* LiPt4CuZnAl (space group P4/mmm): PBEsol bulk elastic modulus 179 GPa
* R8 tin: PBEsol magnetization M 0.00 μB per atom
* CaMoO3 (space group Pnma), (110) surface: r2SCAN+U anion-site hydrogen adsorption energy ΔE<sub>ads</sub> -0.34 eV
* LiZnAlSb<sub>2</sub> (space group P-4m2, #115): HSE06 mean atomic volume 24.4 Å3/atom
* Lu<sub>3</sub>Cu<sub>3</sub>Sb<sub>4</sub> (space group I-43d, #220): HSE06 computed E<sub>g</sub> 0.73 eV
* Nb<sub>2</sub>Al<sub>2</sub>GeSi (space group Pmma, #51): r2SCAN calculated density 5.92 g/cm3, energy relative to the most stable decomposition products 74 meV/atom, cohesive energy (E<sub>coh</sub>) 5.18 eV atom⁻¹, N(E<sub>F</sub>) 0.24 per eV per atom
* K<sub>3</sub>Pd<sub>8</sub>Hg (space group P3m1, #156), point defect H<sub>i</sub>: r2SCAN H binding energy (one added atom) 0.61 eV, excess volume of the cell with one added H atom over the pristine cell 8.3 Å³, M<sub>tot</sub>(host cell + one H atom) − M<sub>tot</sub>(host cell) 0.00 μB
* Fe2TeO6 (space group P42/mnm): r2SCAN+rVV10 G-modulus 98 GPa, E-modulus 253 GPa
* SiP (silicon phosphide) (space group P6<sub>3</sub>/mmc, #194): HSE06 computed E<sub>g</sub> 1.58 eV; vs experiment: SiP (Cmc21): band gap = 1.71 eV
* Mn<sub>2</sub>FeCoAl<sub>4</sub> (space group C2/m, #12): r2SCAN magnetization M 0.00 μB per atom
* Zn6Si5O16 (space group I-43m): r2SCAN magnetization M 0.00 μB per atom
* Ir<sub>2</sub>Ga<sub>3</sub> (space group Immm, #71), ISPIN = 1: r2SCAN calculated density 13.89 g/cm3, cohesive energy (E<sub>coh</sub>) 4.93 eV atom⁻¹, N(E<sub>F</sub>) 0.196 per eV per atom